Calculations on B-type holmium(III) oxide with HSE06 yield a lattice thermal conductivity along a at 300 K by the Boltzmann equation in HSE06 of 3.71 W/(m K), a lattice thermal conductivity along b at 300 K by the Boltzmann equation in HSE06 of 4.87 W/(m K), a lattice thermal conductivity along c at 300 K by the Boltzmann equation in HSE06 of 3.53 W/(m K), a free path beyond which half of the heat is carried at 300 K by the Boltzmann equation in HSE06 of 26.2 nm, a mean lattice thermal conductivity with one isotope of each element at 300 K by the Boltzmann equation in HSE06 of 4.05 W/(m K) and a share of the heat-carrying phonons' scattering that is by four-phonon collisions at 300 K by the Boltzmann equation in HSE06 of 12.5 %. Calculations on CsCuHfSe3 in Cmcm with HSE06 yield a lattice thermal conductivity along a at 300 K by the Boltzmann equation in HSE06 of 2.03 W/(m K), a lattice thermal conductivity along b at 300 K by the Boltzmann equation in HSE06 of 0.44 W/(m K), a lattice thermal conductivity along c at 300 K by the Boltzmann equation in HSE06 of 1.63 W/(m K), a free path beyond which half of the heat is carried at 300 K by the Boltzmann equation in HSE06 of 8.7 nm, a mean lattice thermal conductivity with one isotope of each element at 300 K by the Boltzmann equation in HSE06 of 1.37 W/(m K) and a share of the heat-carrying phonons' scattering that is by four-phonon collisions at 300 K by the Boltzmann equation in HSE06 of 18.1 %. With HSE06, we obtain for 3R-CuLaO$_{2}$ a lattice thermal conductivity along a at 300 K by the Boltzmann equation in HSE06 of 14.33 W/(m K), a lattice thermal conductivity along b at 300 K by the Boltzmann equation in HSE06 of 14.33 W/(m K), a lattice thermal conductivity along c at 300 K by the Boltzmann equation in HSE06 of 24.28 W/(m K), a free path beyond which half of the heat is carried at 300 K by the Boltzmann equation in HSE06 of 170.2 nm, a mean lattice thermal conductivity with one isotope of each element at 300 K by the Boltzmann equation in HSE06 of 17.72 W/(m K) and a share of the heat-carrying phonons' scattering that is by four-phonon collisions at 300 K by the Boltzmann equation in HSE06 of 11.6 %. Calculations on stannite-type CCdTS with HSE06 yield a lattice thermal conductivity along a at 300 K by the Boltzmann equation in HSE06 of 6.66 W/(m K), a lattice thermal conductivity along b at 300 K by the Boltzmann equation in HSE06 of 6.66 W/(m K), a lattice thermal conductivity along c at 300 K by the Boltzmann equation in HSE06 of 5.76 W/(m K), a free path beyond which half of the heat is carried at 300 K by the Boltzmann equation in HSE06 of 164.0 nm, a mean lattice thermal conductivity with one isotope of each element at 300 K by the Boltzmann equation in HSE06 of 6.43 W/(m K) and a share of the heat-carrying phonons' scattering that is by four-phonon collisions at 300 K by the Boltzmann equation in HSE06 of 22.0 %. With HSE06, we obtain for trigonal AgLaTe$_{2}$ in P3m1, no. 156 a lattice thermal conductivity along a at 300 K by the Boltzmann equation in HSE06 of 1.58 W/(m K), a lattice thermal conductivity along b at 300 K by the Boltzmann equation in HSE06 of 1.58 W/(m K), a lattice thermal conductivity along c at 300 K by the Boltzmann equation in HSE06 of 0.89 W/(m K), a free path beyond which half of the heat is carried at 300 K by the Boltzmann equation in HSE06 of 38.9 nm, a mean lattice thermal conductivity with one isotope of each element at 300 K by the Boltzmann equation in HSE06 of 1.35 W/(m K) and a share of the heat-carrying phonons' scattering that is by four-phonon collisions at 300 K by the Boltzmann equation in HSE06 of 18.4 %. Experiment gives Cu2ZnSnS4 (I-4) a thermal conductivity of 5.1 W/(m K) (single crystal, 295 K, 3-omega method). Calculations on Cu2ZnSnS4 in Pmn21 with HSE06 yield a lattice thermal conductivity along a at 300 K by the Boltzmann equation in HSE06 of 9.02 W/(m K), a lattice thermal conductivity along b at 300 K by the Boltzmann equation in HSE06 of 7.80 W/(m K), a lattice thermal conductivity along c at 300 K by the Boltzmann equation in HSE06 of 9.21 W/(m K), a free path beyond which half of the heat is carried at 300 K by the Boltzmann equation in HSE06 of 249.0 nm, a mean lattice thermal conductivity with one isotope of each element at 300 K by the Boltzmann equation in HSE06 of 8.76 W/(m K) and a share of the heat-carrying phonons' scattering that is by four-phonon collisions at 300 K by the Boltzmann equation in HSE06 of 17.7 %. Calculations on orthorhombic ordered Mg$_{0.75}$Hg$_{0.25}$O in Pmn2$_{1}$, no. 31 with HSE06 yield a lattice thermal conductivity along a at 300 K by the Boltzmann equation in HSE06 of 11.31 W/(m K), a lattice thermal conductivity along b at 300 K by the Boltzmann equation in HSE06 of 10.20 W/(m K), a lattice thermal conductivity along c at 300 K by the Boltzmann equation in HSE06 of 14.18 W/(m K), a free path beyond which half of the heat is carried at 300 K by the Boltzmann equation in HSE06 of 94.2 nm, a mean lattice thermal conductivity with one isotope of each element at 300 K by the Boltzmann equation in HSE06 of 12.27 W/(m K) and a share of the heat-carrying phonons' scattering that is by four-phonon collisions at 300 K by the Boltzmann equation in HSE06 of 14.6 %. Calculations on hexagonal ZnMg$_{2}$BN$_{3}$ in P6$_{3}$/mmc, no. 194 with HSE06 yield a lattice thermal conductivity along a at 300 K by the Boltzmann equation in HSE06 of 40.26 W/(m K), a lattice thermal conductivity along b at 300 K by the Boltzmann equation in HSE06 of 40.26 W/(m K), a lattice thermal conductivity along c at 300 K by the Boltzmann equation in HSE06 of 17.68 W/(m K), a free path beyond which half of the heat is carried at 300 K by the Boltzmann equation in HSE06 of 47.0 nm, a mean lattice thermal conductivity with one isotope of each element at 300 K by the Boltzmann equation in HSE06 of 35.61 W/(m K) and a share of the heat-carrying phonons' scattering that is by four-phonon collisions at 300 K by the Boltzmann equation in HSE06 of 8.0 %. Calculations on GaAl2P3 in Cc with HSE06 yield a lattice thermal conductivity along a at 300 K by the Boltzmann equation in HSE06 of 41.40 W/(m K), a lattice thermal conductivity along b at 300 K by the Boltzmann equation in HSE06 of 36.23 W/(m K), a lattice thermal conductivity along c at 300 K by the Boltzmann equation in HSE06 of 41.52 W/(m K), a free path beyond which half of the heat is carried at 300 K by the Boltzmann equation in HSE06 of 442.5 nm, a mean lattice thermal conductivity with one isotope of each element at 300 K by the Boltzmann equation in HSE06 of 40.82 W/(m K) and a share of the heat-carrying phonons' scattering that is by four-phonon collisions at 300 K by the Boltzmann equation in HSE06 of 5.0 %. Calculations on Ra2Cu3O5 in Cmmm with HSE06 (remark: without scattering by spins) yield a lattice thermal conductivity along a at 300 K by the Boltzmann equation in HSE06 of 5.63 W/(m K), a lattice thermal conductivity along b at 300 K by the Boltzmann equation in HSE06 of 4.15 W/(m K), a lattice thermal conductivity along c at 300 K by the Boltzmann equation in HSE06 of 2.66 W/(m K), a mean lattice thermal conductivity with one isotope of each element at 300 K by the Boltzmann equation in HSE06 of 4.16 W/(m K) and a lattice thermal conductivity in its best direction at 300 K by the Boltzmann equation in HSE06 of 5.63 W/(m K). With HSE06, we obtain for Ti3Sn7O20 in Cmmm a lattice thermal conductivity along a at 300 K by the Boltzmann equation in HSE06 of 15.20 W/(m K), a lattice thermal conductivity along b at 300 K by the Boltzmann equation in HSE06 of 14.34 W/(m K), a lattice thermal conductivity along c at 300 K by the Boltzmann equation in HSE06 of 18.36 W/(m K), a free path beyond which half of the heat is carried at 300 K by the Boltzmann equation in HSE06 of 52.9 nm, a mean lattice thermal conductivity with one isotope of each element at 300 K by the Boltzmann equation in HSE06 of 16.31 W/(m K) and a share of the heat-carrying phonons' scattering that is by four-phonon collisions at 300 K by the Boltzmann equation in HSE06 of 4.0 %. With HSE06, we obtain for rhombohedral Ca$_{3}$UO$_{6}$ (tricalcium uranate) in R$\bar{3}$, no. 148 a lattice thermal conductivity along a at 300 K by the Boltzmann equation in HSE06 of 5.58 W/(m K), a lattice thermal conductivity along b at 300 K by the Boltzmann equation in HSE06 of 5.58 W/(m K), a lattice thermal conductivity along c at 300 K by the Boltzmann equation in HSE06 of 5.51 W/(m K), a free path beyond which half of the heat is carried at 300 K by the Boltzmann equation in HSE06 of 44.4 nm, a mean lattice thermal conductivity with one isotope of each element at 300 K by the Boltzmann equation in HSE06 of 5.57 W/(m K) and a share of the heat-carrying phonons' scattering that is by four-phonon collisions at 300 K by the Boltzmann equation in HSE06 of 3.6 %. Calculations on orthorhombic Al$_{2}$YN$_{3}$ in Cmc2$_{1}$, no. 36 with HSE06 yield a lattice thermal conductivity along a at 300 K by the Boltzmann equation in HSE06 of 15.80 W/(m K), a lattice thermal conductivity along b at 300 K by the Boltzmann equation in HSE06 of 18.27 W/(m K), a lattice thermal conductivity along c at 300 K by the Boltzmann equation in HSE06 of 21.97 W/(m K), a free path beyond which half of the heat is carried at 300 K by the Boltzmann equation in HSE06 of 152.5 nm, a mean lattice thermal conductivity with one isotope of each element at 300 K by the Boltzmann equation in HSE06 of 18.69 W/(m K) and a share of the heat-carrying phonons' scattering that is by four-phonon collisions at 300 K by the Boltzmann equation in HSE06 of 5.6 %. With HSE06, we obtain for beta-MgMoO4 in C2/m a lattice thermal conductivity along a at 300 K by the Boltzmann equation in HSE06 of 2.61 W/(m K), a lattice thermal conductivity along b at 300 K by the Boltzmann equation in HSE06 of 2.12 W/(m K), a lattice thermal conductivity along c at 300 K by the Boltzmann equation in HSE06 of 2.40 W/(m K), a free path beyond which half of the heat is carried at 300 K by the Boltzmann equation in HSE06 of 19.0 nm, a mean lattice thermal conductivity with one isotope of each element at 300 K by the Boltzmann equation in HSE06 of 2.37 W/(m K) and a share of the heat-carrying phonons' scattering that is by four-phonon collisions at 300 K by the Boltzmann equation in HSE06 of 23.7 %. Calculations on monoclinic ordered CuInSe$_{0.5}$S$_{1.5}$ in C2, no. 5 with HSE06 yield a lattice thermal conductivity along a at 300 K by the Boltzmann equation in HSE06 of 7.70 W/(m K), a lattice thermal conductivity along b at 300 K by the Boltzmann equation in HSE06 of 6.25 W/(m K), a lattice thermal conductivity along c at 300 K by the Boltzmann equation in HSE06 of 6.66 W/(m K), a free path beyond which half of the heat is carried at 300 K by the Boltzmann equation in HSE06 of 248.2 nm, a mean lattice thermal conductivity with one isotope of each element at 300 K by the Boltzmann equation in HSE06 of 6.92 W/(m K) and a share of the heat-carrying phonons' scattering that is by four-phonon collisions at 300 K by the Boltzmann equation in HSE06 of 16.9 %. Calculations on monoclinic Mn$_{3}$Ca$_{2}$O$_{8}$ in C2/m, no. 12 with HSE06 (remark: without scattering by spins) yield a lattice thermal conductivity along a at 300 K by the Boltzmann equation in HSE06 of 12.81 W/(m K), a lattice thermal conductivity along b at 300 K by the Boltzmann equation in HSE06 of 17.98 W/(m K), a lattice thermal conductivity along c at 300 K by the Boltzmann equation in HSE06 of 21.18 W/(m K), a mean lattice thermal conductivity with one isotope of each element at 300 K by the Boltzmann equation in HSE06 of 17.18 W/(m K) and a lattice thermal conductivity in its best direction at 300 K by the Boltzmann equation in HSE06 of 21.20 W/(m K).